First-principles data

DFT (r2SCAN) run on Ag2HgPbS2Te2 (C2), +1% uniaxial strain along [010] finished: a-axis lattice constant = 13.75 angstrom, length of lattice vector b = 6.214 angstrom, unit cell dimension c = 6.195 angstrom, density = 6.579 g/cc, ⟨dNN⟩ = 2.606 angstrom, min. Pb–1NN distance = 2.588 angstrom
DFT (r2SCAN) run on Ta4MoRuC2N4 (Cm), +1.5% biaxial strain in the (001) plane finished: a-axis lattice constant = 10.38 angstrom, length of lattice vector b = 5.900 angstrom
DFT (r2SCAN) run on orthorhombic ordered Sn0.5Ge0.2Si0.3 (#44) finished: a-axis lattice constant = 4.251 angstrom, length of lattice vector b = 4.271 angstrom, unit cell dimension c = 30.49 angstrom, density = 4.939 g/cc, ⟨dNN⟩ = 2.580 angstrom
DFT-PBEsol run on trigonal CHo2N2O2 (#164) finished: a-axis lattice constant = 3.680 angstrom, unit cell dimension c = 8.086 angstrom, density = 7.039 g/cc, ⟨dNN⟩ = 1.792 angstrom, min. N–1NN distance = 1.233 angstrom, maximum first-shell N–neighbour separation r_max = 1.233 angstrom
DFT (r2SCAN) run on LiMgPdSn-type CoCrFeGe finished: a-axis lattice constant = 5.674 angstrom, density = 8.706 g/cc, ⟨dNN⟩ = 2.457 angstrom [observed: a = 5.77 Å (295 K, X-ray diffraction)]
rev-vdW-DF2 run on hexagonal Mo3S8V (#187) finished: a-axis lattice constant = 3.166 angstrom, unit cell dimension c = 24.39 angstrom, density = 4.667 g/cc, ⟨dNN⟩ = 2.394 angstrom, min. S–1NN distance = 2.352 angstrom, maximum first-shell S–neighbour separation r_max = 2.409 angstrom
DFT-PBEsol run on tetragonal Fe2Si2U (#139), +2.25% biaxial strain parallel to (001) finished: a-axis lattice constant = 3.991 angstrom, unit cell dimension c = 9.030 angstrom, density = 9.370 g/cc, ⟨dNN⟩ = 2.415 angstrom, min. U–1NN distance = 3.013 angstrom, maximum first-shell U–neighbour separation r_max = 3.330 angstrom [observed: unstrained Fe2Si2U (ThCr2Si2 type, I4/mmm): a = 3.951, c = 9.53 Å]
hybrid DFT (HSE06) run on tetragonal scheelite bismuth orthovanadate, +0.8% biaxial strain parallel to (001) finished: a-axis lattice constant = 5.150 angstrom, unit cell dimension c = 11.53 angstrom, density = 7.032 g/cc, ⟨dNN⟩ = 1.836 angstrom, min. O–1NN distance = 1.712 angstrom, maximum first-shell O–neighbour separation r_max = 1.712 angstrom [observed: unstrained BiVO4 (pucherite, Pbcn): density = 6.57 g/cm³ (calculated from X-ray cell); unstrained BiVO4 (tetragonal scheelite type, I41/a): a = 5.147, c = 11.722 Å]
DFT (r2SCAN) run on triclinic AsIn5Sb2SnTe (#1), +2% biaxial strain parallel to (001) finished: a-axis lattice constant = 6.633 angstrom, length of lattice vector b = 8.111 angstrom, unit cell dimension c = 7.863 angstrom, density = 5.393 g/cc, ⟨dNN⟩ = 2.770 angstrom, min. Sb–1NN distance = 2.850 angstrom
DFT (r2SCAN) run on monoclinic CoSbZr2 (#11) finished: a-axis lattice constant = 5.655 angstrom, length of lattice vector b = 3.773 angstrom, unit cell dimension c = 7.802 angstrom, density = 7.620 g/cc, ⟨dNN⟩ = 2.627 angstrom, β angle of the conventional unit cell = 108.1 degrees
DFT (r2SCAN) run on orthorhombic Ag2Cu3Sn (#38), +1.2% [100] uniaxial strain finished: a-axis lattice constant = 4.017 angstrom, length of lattice vector b = 3.998 angstrom, unit cell dimension c = 11.43 angstrom, density = 9.498 g/cc, ⟨dNN⟩ = 2.651 angstrom, min. Cu–1NN distance = 2.605 angstrom
hybrid DFT (HSE06) run on tetragonal As4BeMgSi2 (#82) finished: a-axis lattice constant = 5.565 angstrom, unit cell dimension c = 10.87 angstrom, density = 3.838 g/cc, ⟨dNN⟩ = 2.349 angstrom, min. Mg–1NN distance = 2.542 angstrom, maximum first-shell Mg–neighbour separation r_max = 2.542 angstrom